Computed values

crystal	symmetry	theory	volume [Å³/atom]	observed
CaPd₆Sn₄	P6̄m2, hexagonal	r2SCAN meta-GGA	19	-
RbNaMo₃O₁₀	Pnma, orthorhombic	r2SCAN meta-GGA	15	-
Hf2Co	Fd-3m	r2SCAN meta-GGA	18	-
Cr₄AlGeC₂	P6̄m2, hexagonal	r2SCAN meta-GGA	11	-
K₂MgCoF₆	P4/mmm, tetragonal	r²SCAN+U	13	-
Na2CeCrSe4	P2/m	r2SCAN meta-GGA	24	-
GeO₂	I4̄2d, tetragonal	r2SCAN meta-GGA	16	GeO2 (P42/mnm): volume = 9.21 Å³/atom (diffraction)
CuAuSe₂	C2/m, monoclinic	r²SCAN+rVV10	21	-
Ba5AgGa2	I4/mcm	r2SCAN meta-GGA	41	-
La2IrInC	P4/mmm	r2SCAN meta-GGA	24	-
Cu3Mo2O8(OH)2	P-1	r2SCAN meta-GGA	12	volume = 12.19 Å³/atom (296 K, diffraction)
RbCuHgF₆	Imma, orthorhombic	r2SCAN meta-GGA	15	-
Ca₃Ag₃Sn	C2/m, monoclinic	r2SCAN meta-GGA	27	-
LaPt₂Si₂	P2₁/c, monoclinic	r2SCAN meta-GGA	18	-
SrTiPt	P4/nmm	r2SCAN meta-GGA	25	-
Mg₃Ag₄	I4/mmm, tetragonal	r2SCAN meta-GGA	18	-
Li₃Ce₂PuS₆	C2/m, monoclinic	r2SCAN meta-GGA	22	-
C16H18ClN3O2	P-1	r²SCAN+rVV10	9	-
TlCdF3	R3c	r2SCAN meta-GGA	17	-
Pr₂(HPO₃)₃·H₂O	P2₁/c, monoclinic	r2SCAN meta-GGA	12	volume = 11.94 Å³/atom (diffraction)
SrSn2S3	P21/c	r²SCAN+rVV10	26	-
TaNi₂Zn	Fm3̄m, cubic	r2SCAN meta-GGA	13	-
Rb₄AgAuP₂	C2/m, monoclinic	r²SCAN+rVV10	30	-
PaBr₄F	I4/m, tetragonal	r²SCAN+rVV10	32	-
C₁₅H₁₃F₂NO₄	P1̄, triclinic	r²SCAN+rVV10	9	-
Ti6Ir5Pt	C2/m	r2SCAN meta-GGA	15	-
CaAgBr₄	P2₁/c, monoclinic	r²SCAN+rVV10	30	-
EuCoGe3	I4mm	r2SCAN meta-GGA	18	-
CeAl₂CmO₆	Imm2, orthorhombic	r²SCAN+U	11	-
Zr₂Ru₅AlB₂	P4/mbm, tetragonal	r2SCAN meta-GGA	13	-
AgCoCl₄	P2/c, monoclinic	r²SCAN+U+rVV10	22	-
NaEuBO₃	C2/m, monoclinic	r2SCAN meta-GGA	12	-